Calculated properties

1. La2AgCuGe4 in P-4m2: DFT (PBE) volume 22.7 Å³/atom
2. MgCuZnO3 in P3m1, no. 156: DFT (PBEsol) volume 11.6 Å³/atom
3. Ge3Si11 in R3m, +0.5% uniaxial strain along [0001]: SevenNet-l3i5 (machine-learned potential) volume 21.2 Å³/atom
4. ordered Sc0.5In0.5N in C2/m, no. 12, -2% isotropic strain within the (001) plane: PET-MAD-S 1.6 (machine-learned potential) volume 11.6 Å³/atom
5. AlF3 in Pm-3m: SCAN volume 11.6 Å³/atom [observed: AlF3 (R-3c): volume = 10.90 Å³/atom (diffraction)]
6. Sr2SbPO6 in Fm-3m: MACE-MPA-0 (machine-learned potential) volume 12.9 Å³/atom
7. La2ScAlO6 in P4/mmm, no. 123, under 2 GPa pressure: DFT (PBE) volume 12.1 Å³/atom
8. PtSiCSn in P3m1, no. 156: MACE-MPA-0 (machine-learned potential) volume 16.9 Å³/atom